Y$_3$O$_4$Br [Cmcm] by HSE06 -> calculated band gap 5.82 eV
SmPdGa [Pnma] by r2SCAN -> bulk modulus 97 GPa
potassium thallium gadolinium iodide (K$_2$TlGdI$_6$) [C2] by an estimate of Ce³⁺'s light (PBEsol ΔSCF and a learned potential's force constants, scaled to measurement) -> estimated energy of Ce³⁺'s 5d-4f emission 3.26 eV
Al$_2$GeS [I$\bar{4}$2d] by HSE06 -> calculated least direct gap 2.13 eV, calculated band gap with spin-orbit coupling 1.76 eV, density 3.00 g/cm³, energy above competing phases 47 meV/atom
strontium zirconium titanium oxide (Sr$_4$Zr$_3$TiO$_{12}$) [P$\bar{1}$], (100)-oriented surface by r2SCAN -> surface energy 1.30 J/m2
L12 LaPd3 [Pm-3m], (111) surface by r2SCAN -> surface energy 1.22 J/m2
Cu$_2$CdSnSeS$_3$ [Cm], interstitial Ni ($\mathrm{Ni_{i}}$) by the study of a defect (r2SCAN, against HSE06's band edges) -> defect's formation energy in mid-gap, under the growth that favours it 1.58 eV, interstitial's formation energy in mid-gap, from its element 1.32 eV
iron cobalt germanide (Fe$_6$CoGe) [R$\bar{3}$m], (0001)-oriented surface by RPBE -> adsorption energy of H by RPBE -0.37 eV, adsorption energy of CH3 by RPBE 1.03 eV, adsorption energy of H less that of CH3 by RPBE -1.39 eV
scandium cobalt germanide (ScCoGe) [Pnma] by r2SCAN, from the Fermi surface -> mean plasma frequency 1.47 eV
CoNi3Si4 [P21/m], (001) surface, no spin by RPBE -> surface energy 1.58 J/m2
Sr$_2$Ag$_3$ intermetallic [Cmcm] by r2SCAN -> magnetic moment 0.00 μB/atom
thallium aluminum selenide (Tl$_5$Al$_3$Se$_8$) [P$\bar{4}$2m] by r2SCAN+rVV10 -> volume 26.6 Å³/atom